Cu5AgO2 (space group Cm) | MACE-MPA-0 (machine-learned potential) | volume per atom 12.4 Å³/atom
Ba1 O3 Sn2 (space group C2/c) | BEEF-vdW | volume per atom 22.1 Å³/atom
Li2 P1 Rb1 S3 Se1 (space group Cm) | PET-OMat-S (machine-learned potential) | volume per atom 23.9 Å³/atom
Ca2 O4 Si1 (space group Fddd) | HSE | volume per atom 13.2 Å³/atom; vs expt.: Ca2 O4 Si1 (P21/c): volume 12.32 Å³/atom (diffraction)
Pd1 Pt1 Y1 Zr1 (space group F-43m) | BLYP | volume per atom 20.8 Å³/atom
In2SnS (space group I-42d) | r²SCAN | volume per atom 31.1 Å³/atom
ordered SrZn0.5Cd0.5C2N4 (space group Amm2) | SevenNet-0 (machine-learned potential) | volume per atom 15.9 Å³/atom
Ag3 Ti1 (space group P6_3/mmc), (0001)-plane biaxial strain: +1% | MACE-MPA-0 (machine-learned potential) | volume per atom 17.8 Å³/atom